MgZnTe2 in P3m1, As substituting for Te (site 5 of 6), 5.56% As | GGA-PBEsol | unit-cell parameter a: 4.368 Å | lattice parameter c: 21.93 Å | average bond length at the dopant site (4 nearest neighbors): 2.513 Å | lattice volume change on a per-atom basis: -1.277 %
NiCu in P-6m2, no. 187, cobalt-on-copper substitution, with 12.5% cobalt | GGA-PBEsol | unit-cell parameter a: 2.471 Å | lattice parameter c: 4.073 Å | average bond length at the dopant site (12 nearest neighbors): 2.467 Å | lattice volume change on a per-atom basis: -0.247 %
Ga2InN3 in P-3m1, no. 164, cadmium-on-indium substitution, site fraction 1/4 | GGA-PBE | unit-cell parameter a: 3.121 Å | lattice parameter c: 7.742 Å | average bond length at the dopant site (6 nearest neighbors): 2.370 Å | lattice volume change on a per-atom basis: 0.396 %
HfZrN2 in P-6m2, no. 187, (11-20) surface, thickness t = 7.9 Å | GGA-PBEsol | WF: 3.81 eV
CaMgGe in F-43m, (110) surface, 19.2 Å film | WC (remark: doubtful: it includes the strain energy of another functional's geometry) | specific surface energy: 0.85 J/m^2
Mg2CdZnO4 in P3m1, neutral Cd vacancy, 32-atom cell | GGA-PBE (remark: doubtful: the moment doesn't fit the electron count, so bands are partly filled on this k-mesh) | theoretical max. energy gap near EF: 1.194 eV | theoretical E_LUMO − E_HOMO: 0.000 eV
2H-molybdenum(IV) telluride, freestanding sheet, 3-layer-thick film | PBE0@PBE | electron affinity (EA): 3.37 eV; vs expt.: MoTe2 (P63/mmc): electron affinity = 4.14 eV (film, 5.6 nm, UPS valence edge combined with the Tauc gap)
TiTaCN in R3m, no. 160, vanadium-on-titanium substitution, site fraction 1/13 | GGA-PBEsol | DOS near EF (about ±0.4 eV): 0.330 states/eV per atom
Pb2SSe in R-3m, no. 166, (11-20) surface, thickness t = 8.6 Å | optB88-vdW | VBM depth below vacuum: 4.79 eV
MnZnOS in P3m1, no. 156, (11-20) surface, thickness t = 7.3 Å | GGA-PBE | largest local spin magnetic moment μ_spin: 4.283 μB
CdZn3S4 in P3m1, no. 156, neutral sulfur interstitial, calculated in a cell of 32 atoms | GGA-PBEsol | theoretical max. energy gap near EF: 1.203 eV | theoretical E_LUMO − E_HOMO: 1.203 eV; vs expt.: Cd0.25Zn0.75S (alloy, P63mc): band gap = 3.2 eV (film, optical absorption)
C54 TiSi2 in Fddd, (100) surface, 7.2 Å film | r²SCAN | DOS near EF (about ±0.2 eV): 0.598 states/eV per atom
VMnN in I41md, no. 109, (1 1 0) surface, thickness t = 4.2 Å | GGA-PBE (remark: doubtful) | WF: 3.90 eV
cubic spinel trigermanium tetranitride, indium-on-germanium substitution (4-fold site), site fraction 1/12 | GGA-PBEsol | unit-cell parameter a: 8.336 Å | average bond length at the dopant site (4 nearest neighbors): 2.065 Å | lattice volume change on a per-atom basis: 3.243 %
Hf2P2S in P-3m1, (11-20) surface, 5.6 Å film | GGA-PBEsol | avg. NN distance rNN: 2.414 Å | slab thickness between the outermost nuclei: 4.221 Å | shortest nearest-neighbor distance: 2.249 Å
Sb2SeTe2 in R3m, no. 160, freestanding sheet, 1 monolayer | HSE06@PBE (remark: doubtful) | VBM depth below vacuum: 5.52 eV
LiNi2Tl in P63/mmc | GGA-PBEsol | unit-cell parameter a: 4.181 Å | lattice parameter c: 7.482 Å
HfSiTe4 in Cmc21, no. 36 | HSE | theoretical direct gap Eg,dir: 1.107 eV
Cs4SnGeI11Cl in Cm, no. 8 | r2SCAN+D3(BJ)-ATM | E_f: -1.28 eV/atom
TiNiSi2 in P4/mmm, no. 123 | LDA | DOS near EF (about ±0.4 eV): 0.494 states/eV per atom
Na4BaSrCd2Sb4 in Pm, no. 6 | GGA-PBEsol | mass density: 4.812 g/cm³ | avg. NN distance rNN: 3.092 Å | unit-cell parameter a: 8.159 Å | length of lattice vector b: 4.802 Å | lattice parameter c: 9.061 Å | conventional unit cell angle β: 90.24 °
Ga2S2Te in I41md, neutral Li interstitial, 30-atom cell | GGA-PBEsol | largest host-atom relaxation distance: 0.131 Å
LaAgF4 in R-3m, no. 166 | SevenNet-l3i5 (machine-learned potential) | stiffness matrix element C44: 8.61 GPa | Poisson's ratio (Voigt–Reuss–Hill average): 0.375 | aggregate compressional wave velocity VP: 3.834 km s⁻¹ | transverse sound velocity vt of the polycrystalline aggregate: 1.713 km s⁻¹ | elastic Debye temperature θD: 223.4 K
β-Ga2Se3 in Cc, (010) surface, 17.5 Å film | PBE0@PBE | electron affinity (EA): 3.42 eV